Computed values

[rSCAN] Ir2P in Fm-3m, As substituting for P, 1 in 8: mean density of states in a window of roughly ±0.4 eV centred on E_F = 0.308 states/eV per atom
[DFT (PBEsol)] Al2MnCu in P4/mmm: largest single-site spin moment (m_max) = 2.054 μB
[MACE-MPA-0 (machine-learned potential)] ordered ScIn0.5Al0.5O3 in R3, No. 146: formation energy from the elements = -3.01 eV atom⁻¹
[PET-MAD-S 1.6 (machine-learned potential)] TiAl2 in Cmmm: average volume per atom = 15.7 Å3/atom; vs observed: volume = 16.09 Å³/atom (diffraction)